DFT results

* (110)-oriented rock-salt ScS surface in #225, 5.5 Å thin film: CHGNet 0.3.0 (machine-learned potential) surface energy 0.53 J/m²
* C1 Hf1 N2 Ti2 in #44: PET-OMat-S (machine-learned potential) lowest optical phonon at the zone centre (negative if imaginary) 177.8 cm⁻¹
* ordered Ge₀.₅Si₀.₅O₂ in #9, Al(Si), dopant: Al, 25%: DFT (PBE) lattice constant a 11.78 Å, lattice constant b 8.604 Å, lattice constant c 5.247 Å, mean distance from the doped site to its 4 nearest neighbours 1.752 Å, change in volume per atom 4.059 %
* TiW in Cmmm, (100) surface, 9.4 Å film: r²SCAN+SOC work function 3.81 eV
* Ge1 Hg1 Sb2 in #160: DFT (LDA) density of states within about 0.4 eV of the Fermi level 0.328 states/eV per atom
* (001)-oriented B1 NaH surface, 12.0 Å thin film: DFT (PBEsol) computed band gap 3.28 eV
* face-centered cubic Cu: DFT (LDA) density of states within about 0.2 eV of the Fermi level 0.302 states/eV per atom, mean Fermi velocity 11.02 10⁵ m/s
* Ge1 S1 Sb2 Te3 in #160: rev-vdW-DF2 lattice constant a 4.194 Å, lattice constant c 39.98 Å, density 5.979 g/cm³, mean distance to the nearest neighbour 2.899 Å, mean spacing of the layers 13.33 Å
* AuCu2Sn3 in C2/m, (100) surface, 10.9 Å film: DFT (PBEsol) mean distance to the nearest neighbour 2.622 Å, distance between the film's outermost nuclei 9.314 Å, shortest distance between two atoms 2.585 Å
* (001)-oriented lacunar spinel V₄GaS₈ surface in #216, 14.4 Å thin film: DFT (r2SCAN) (remark: doubtful: it includes the strain energy of another functional's geometry) surface energy 0.36 J/m²
* (001)-oriented ordered Rb₀.₅Li₀.₅F surface in #15, 11.6 Å thin film: DFT (PBE) (remark: doubtful: it includes the strain energy of another functional's geometry) surface energy 0.45 J/m²
* NiAs, (11-20) film, about 7 Å thick, with Fe for the outermost Ni: DFT (PBE) computed band gap 0.00 eV
* (100)-oriented Al1 F4 K1 surface in #119, 18.3 Å thin film: DFT (PBE) mean distance to the nearest neighbour 1.878 Å, distance between the film's outermost nuclei 17.52 Å, shortest distance between two atoms 1.680 Å
* Co3 Nb2 Ru1 Ti2 in #69: DFT (PBE) magnetic moment 0.53 μB per atom
* ordered Ga₀.₇₅Al₀.₂₅N in #6: PBE0@PBE computed band gap 4.15 eV; vs experimental value: Ga0.75Al0.25N (alloy, P63mc): band gap = 3.95 eV (film, 106 nm, 300 K, spectroscopic ellipsometry)
* (11-20)-oriented N2 Si1 Zn1 surface in #156, 7.6 Å thin film: optB88-vdW electron affinity 4.40 eV